Calculated properties

compound	space group	theory	remark	result	experiment
α-GeSe	Pnma	HSE06 hybrid DFT	-	computed minimum direct energy gap 1.43 eV	smallest direct gap 1.15 eV (single crystal, room-temperature absorption)
PbVO₃	P2₁/m, #11	r2SCAN+U	-	computed minimum direct energy gap 1.88 eV	-
TiTa₂O₆	P4₂/mnm, #136	HSE06 hybrid DFT	-	computed minimum direct energy gap 0.75 eV	-
Y₃AlTe₄Se₂	Cmc2₁, #36	HSE06 hybrid DFT	-	computed minimum direct energy gap 1.60 eV	-
RbAgIn₂Te₄	C2/c, #15	HSE06 hybrid DFT	-	computed minimum direct energy gap 1.57 eV	-
Tl₄HgNb₂O₈	C2/m, #12	HSE06 hybrid DFT	-	computed minimum direct energy gap 3.24 eV; density 6.50 g/cc	-
In₇Ir₉S₂₄	C2/m, #12	HSE06 hybrid DFT	-	computed minimum direct energy gap 1.73 eV	-
MgZr₄N₆	C2/m, #12	HSE06 hybrid DFT	-	computed minimum direct energy gap 1.75 eV; bandgap calculated with spin–orbit coupling (SOC) 1.63 eV; density 5.60 g/cc; decomposition energy ΔE_d (compound minus competing phases) 23 meV per atom	-
MgSnP2	I-42d	HSE06 hybrid DFT	-	computed minimum direct energy gap 2.10 eV	-
BeP₂	C2/c, #15	HSE06 hybrid DFT	-	computed minimum direct energy gap 1.64 eV; density 2.51 g/cc; decomposition energy ΔE_d (compound minus competing phases) -226 meV per atom	BeP2 (phase not stated): density 2.49 g/cm³
Li₂MgGeTe₄	I-4, #82	r2SCAN+rVV10	-	computed minimum direct energy gap 1.64 eV	-
GaN3	P-43m	HSE06 hybrid DFT	-	computed minimum direct energy gap 4.42 eV; bandgap calculated with spin–orbit coupling (SOC) 4.39 eV; density 0.55 g/cc; decomposition energy ΔE_d (compound minus competing phases) 888 meV per atom	-
AgAu₄I₅	C2, #5	r2SCAN meta-GGA	-	computed minimum direct energy gap 2.20 eV; bandgap calculated with spin–orbit coupling (SOC) 2.02 eV	-
Cd2Se3S	P21	HSE06 hybrid DFT	-	computed minimum direct energy gap 1.85 eV	-
KSmO₂	P6₃/mmc, #194	HSE06 hybrid DFT	4f levels left out	computed minimum direct energy gap 5.48 eV	-
GeOF₂	Pna2₁, #33	r2SCAN meta-GGA	-	computed minimum direct energy gap 5.12 eV	-
ScNb₃O₆	P6₃/mcm, #193	HSE06 hybrid DFT	-	computed minimum direct energy gap 1.66 eV; density 5.93 g/cc	-
Mg₃BeS₄	P-43m, #215	HSEsol	-	computed minimum direct energy gap 4.55 eV; density 2.18 g/cc; decomposition energy ΔE_d (compound minus competing phases) 102 meV per atom	-
SiC	P-3m1	HSE06 hybrid DFT	-	computed minimum direct energy gap 2.83 eV	SiC (cubic, F-43m): smallest direct gap 6.0 eV (300 K)
AlHTe	Pbca, #61	HSE06+D3	-	computed minimum direct energy gap 3.49 eV; density 4.01 g/cc; decomposition energy ΔE_d (compound minus competing phases) 53 meV per atom	-
RbScO₂	P6₃/mmc, #194	HSE06 hybrid DFT	-	computed minimum direct energy gap 5.59 eV; bandgap calculated with spin–orbit coupling (SOC) 5.08 eV	-
RbCuHfS₃	Cmcm, #63	HSE06 hybrid DFT	-	computed minimum direct energy gap 1.67 eV	band gap 1.7 eV (powder, diffuse reflectance)
MnAl₄As₄Se	R3m, #160	HSE06 hybrid DFT	-	computed minimum direct energy gap 2.01 eV; density 3.84 g/cc; decomposition energy ΔE_d (compound minus competing phases) 22 meV per atom	-
MgSi(BO₃)F₃	R3, #146	HSE06 hybrid DFT	-	computed minimum direct energy gap 8.94 eV	-
G-type Nd₂Si₂O₇	-	HSE06 hybrid DFT	4f levels left out	computed minimum direct energy gap 6.94 eV; bandgap calculated with spin–orbit coupling (SOC) 6.91 eV	-
3R-CuGaO₂	-	r2SCAN meta-GGA	-	computed minimum direct energy gap 2.20 eV	CuGaO2 (Pna21): band gap 1.47 eV (powder, diffuse reflectance absorption edge)
CuIn₅Te₈	I-4m2, #119	HSE06 hybrid DFT	-	computed minimum direct energy gap 0.94 eV	CuIn5Te8 (alloy, I-42m): band gap 0.94 eV (UV-vis absorption)
Mo₂Se₃S	P-6m2, #187	HSE06 hybrid DFT	-	computed minimum direct energy gap 0.91 eV	-
LaCuO2	Pnma	r2SCAN meta-GGA	-	computed minimum direct energy gap 2.63 eV	-
zinc-blende LuN	-	HSE06 hybrid DFT	-	computed minimum direct energy gap 3.43 eV; bandgap calculated with spin–orbit coupling (SOC) 3.03 eV; density 9.32 g/cc; decomposition energy ΔE_d (compound minus competing phases) 291 meV per atom	LuN (Fm-3m): smallest direct gap 1.6 eV (optical interband edge), density 11.6 g/cm³; LuN (rock-salt, Fm-3m): band gap 1.55 eV
CsCaInS₃	Pnma, #62	vdW-DF3-opt2	-	computed minimum direct energy gap 1.93 eV	-
HfZr2N4	C2/m	HSE06 hybrid DFT	-	computed minimum direct energy gap 0.98 eV; density 8.23 g/cc; decomposition energy ΔE_d (compound minus competing phases) 20 meV per atom	-